At the LDA level, monoclinic NbWMo2S8 (space group Cm) (remark: doubtful) shows an electronic density of states near the Fermi level (within about 0.4 eV) of 0.241 states/eV per atom.
According to vdW-DF-C09, a 2D sheet of TiSSe has a calculated bandgap of 0.4 eV.
According to PBEsol, monoclinic YScGa2O6 (space group P2_1/c) (-3% biaxial strain in the (001) plane, other dimensions held) has a mean nearest-neighbour distance of 1.878 angstrom, a minimum first-shell coordination distance d_min of O of 1.811 angstrom and a longest O bond length in the first coordination shell of 2.193 angstrom.
At the rev-vdW-DF2 level, GeBiSb3Te7 (space group P3m1) (-2.4% biaxial strain in the (0001) plane) shows an E_strained − E_unstrained of 8.369 meV/atom and an average in-plane normal stress (+ tensile, − compressive) of -1.790 GPa.
According to SevenNet-l3i5+D3(BJ) (machine-learned potential), monoclinic AlGa4PAs4 (space group Cm) has a V/N of 22 A^3/atom.
According to vdW-DF, RuCo2PdSi8 (space group P4/mmm) (at 4 GPa) has an electronic density of states near the Fermi level (within about 0.4 eV) of 0.321 states/eV per atom.
At the PET-MAD-S 1.6 (machine-learned potential) level, orthorhombic HfZr2TiSi4 (space group Pmm2) (at 8 GPa) (remark: doubtful: it relaxed to a cell whose proportions differ from the given one's by over 8%) shows a V/N of 16 A^3/atom.
At the PET-OMat-S (machine-learned potential) level, tetragonal Hf2WMoN4 (space group P4mm) shows an isotropic shear modulus μ (Hill approximation) of 123.4 GPa, a Young's modulus (Voigt–Reuss–Hill average) of 324.0 GPa, a single-crystal elastic constant C11 of 481.4 GPa, a single-crystal elastic constant C12 of 275.0 GPa, a single-crystal elastic constant C13 of 164.0 GPa and a single-crystal elastic constant C33 of 448.8 GPa.
At the LDA level, Hf3RuN4 (space group R-3m) (on the lattice of Hf3NbN4) shows a calculated bandgap of 0.0 eV.
At the rigid-ion Morse (force field) level, orthorhombic Sn2GeSiO8 (space group Cmmm) (-2.4% uniaxial strain along [001]) shows a V/N of 10 A^3/atom.
When NiGe (Pnma) is measured, the volume is 13.40 Å³/atom (diffraction). According to PET-OMat-S (machine-learned potential), MnP-type nickel germanide has a V/N of 14 A^3/atom.
At the PBEsol level, trigonal ordered Si0.5Ge0.5 (space group P3m1) (+3% biaxial strain in the (0001) plane) shows an ε⊥ (normal to the (0001) plane) of -1.130 %.